First-principles data

formula & space group & system & functional & remark & result & measured \\
\hline
rhombohedral InFeB2O6 & R-3 & +1% uniaxial deformation along [11-20] & DFT-PBEsol & not the ground state; without LO-TO splitting & highest optical phonon frequency at Γ 1206 cm^-1 & - \\
rhombohedral ZnBiAsSe & R3m & using the ZnInAsSe cell parameters & PET-OMat-S (machine-learned potential) & without LO-TO splitting & highest optical phonon frequency at Γ 246 cm^-1 & - \\
monoclinic SnZrSi2O7 & C2 & - & DFT-HSE06 & - & average distance from the Si site to its 4 nearest neighbors 1.633 Å & - \\
RhB & I4/mmm & - & HISS+SOC & - & calculated bandgap 0.00 eV & - \\
monoclinic CdHgZn2S4 & Cm & -0.75% uniaxial deformation along [010] & DFT-PBEsol & - & calculated bandgap 0.89 eV & - \\
tetragonal CuAu5As2 & I4/mmm & - & DFT-r2SCAN & - & ΔH_f 0.40 eV per atom & - \\
tetragonal TaNi2Si2 & I4/mmm & - & HISS & - & density of states N(E) averaged over approximately E_F ± 0.2 eV 0.231 states/eV per atom & - \\
CdSiO3 & R-3 & - & DFT-HSE06 & - & volume per atom 10.3 Å^3/atom & CdSiO3 (P21/c): volume = 12.62 Å³/atom (293 K, diffraction) \\